Simulation summary

Ca3In6BiSb2 (C2/m) by HISS → density of states within about 0.4 eV of the Fermi energy 0.326 states/eV per atom
Ca2MgSbAs (Cmc21) by r²SCAN → theoretical density 3.671 g/cc, mean NN distance 2.880 angstrom, cell length a 4.493 angstrom, b 17.21 angstrom, lattice constant c 7.044 angstrom, average of the 6 shortest interatomic distances from the Sb site 3.073 angstrom
BaGa2Ni3 (P6/mmm) by HSE → K_0 93 GPa
AlCu3Ni2 (P6/mmm) by AM05 → density of states within about 0.2 eV of the Fermi energy 0.474 states/eV per atom
irarsite (AsIrS) (P213) by r²SCAN → atomic volume 16.4 Å^3/atom
Zr4P2Se3S (Pm) by r²SCAN+D3(BJ) → atomic volume 21.9 Å^3/atom
Pt3Pb (Pm-3m), on the lattice of Pt3Al by HSE (remark: without LO-TO splitting) → highest optical phonon frequency at Γ 228 cm⁻¹
CuMgScZn (F-43m) by optPBE-vdW → lowest q = 0 optical phonon frequency ν_opt (minus sign if imaginary) 108.7 cm⁻¹
Bi2O2S (Pnnm), +1% uniaxial strain along [001], other dimensions held by RS-DDH → computed VBM–CBM gap 1.53 eV
As3CuTi2 (P-4m2) by N12 → computed VBM–CBM gap 0.00 eV
Co6Sn3Ti2Zr (Immm) by GGA-PBEsol → energy relative to the composition-weighted average of ZrCo2Sn and TiCo2Sn in their Fm-3m forms 8.853 meV atom⁻¹, ν (Hill average) 0.300, polycrystalline longitudinal sound velocity 5.736 km/s, transverse sound velocity v_t of the polycrystalline aggregate 3.063 km/s, θ_D^el 422.6 K
MgPtIn (F-43m) by r²SCAN → electron-phonon resistivity at 300 K 6.6 μΩ-cm
Ge2Hf6Ni (P-62m), -1% uniaxial strain along [0001] by PET-OMAD-S (machine-learned potential) (remark: without LO-TO splitting) → highest optical phonon frequency at Γ 227 cm⁻¹
InSiTi2 (P4/mmm) by rVV10 → density of states within about 0.2 eV of the Fermi energy 0.596 states/eV per atom
Y2Au2Te (Amm2) by GGA-PBEsol (remark: doubtful) → cell length a 7.136 angstrom, b 4.561 angstrom, lattice constant c 7.902 angstrom
F2H4P2Sn (C2/m), -3% biaxial strain in the (001) plane, other dimensions held by DD-PBE0 → computed VBM–CBM gap 2.95 eV
CdS2Sn (C2/m), on the lattice of PbSnS2 by PET-OMat-S (machine-learned potential) → lowest q = 0 optical phonon frequency ν_opt (minus sign if imaginary) -97.96 cm⁻¹
CoNbSi (P-62m) by MACE-MPA-0 (machine-learned potential) → atomic volume 13.4 Å^3/atom
AuCuPd2 (P4/mmm) by OFR2 (remark: doubtful: it includes the strain energy of another functional's geometry) → enthalpy of formation -0.09 eV per atom
Li3NbSe2Te2 (Cmm2) by r²SCAN → static dielectric constant κ 4.7
InSe2Y (R-3m) by MACE-MPA-0 (machine-learned potential) → highest Gamma-point phonon wavenumber of the calculated cell 201.0 cm⁻¹
AlCoRu (Cmcm), -1.6% biaxial strain in the (001) plane by HSE → total magnetic moment per atom 0.94 μ_B/atom
Pd2PtAu (P4/mmm) by PET-OMat-S (machine-learned potential) → atomic volume 16.0 Å^3/atom
BiMg2S (R-3m) by GGA-PBEsol → K_0 56 GPa
As2NiPdZn2 (P-4m2) by BEEF-vdW → density of states within about 0.2 eV of the Fermi energy 0.369 states/eV per atom, isotropic shear modulus μ (Hill approximation) 24.08 GPa, aggregate Young's modulus Y (VRH) 66.63 GPa, C11 131.3 GPa, C12 67.16 GPa, C13 85.08 GPa
ordered Hg0.75Zn0.25Te (Pm) by Stillinger-Weber (force field) → atomic volume 32.3 Å^3/atom
α-SeSn (Pnma), +1.6% uniaxial strain along [100], other dimensions held by mTASK → computed E_g^dir 1.841 eV; vs experiment: unstrained SeSn (orthorhombic layered Pmcn, Pnma): smallest direct gap 1.05 eV (300 K, polarised white-light reflection/transmission)
Br3ClCsCu2Tl (P1), -1.2% biaxial strain in the (001) plane by DD-RSH-CAM+SOC → computed VBM–CBM gap 4.95 eV
TaTi3Zn2 (P-3m1), on the lattice of Ti3TaSn2 by GGA-PBEsol (remark: doubtful) → ab-plane electron-phonon resistivity at 300 K 179.0 μΩ-cm, phonon-limited resistivity along the c axis at 300 K 148.9 μΩ-cm, λ 1.041, electron mean free path at 300 K 0.905 nm
MgO4Y2 (Cmce) by GGA-PBEsol → electron effective mass 1.10 m₀
HfSn2 (Cmcm), -2.25% biaxial strain in the (001) plane, other dimensions held by MACE-MPA-0 (machine-learned potential) → lowest q = 0 optical phonon frequency ν_opt (minus sign if imaginary) 71.77 cm⁻¹
AuBa2Mg (Amm2) by MACE-MPA-0 (machine-learned potential) → lowest q = 0 optical phonon frequency ν_opt (minus sign if imaginary) 45.62 cm⁻¹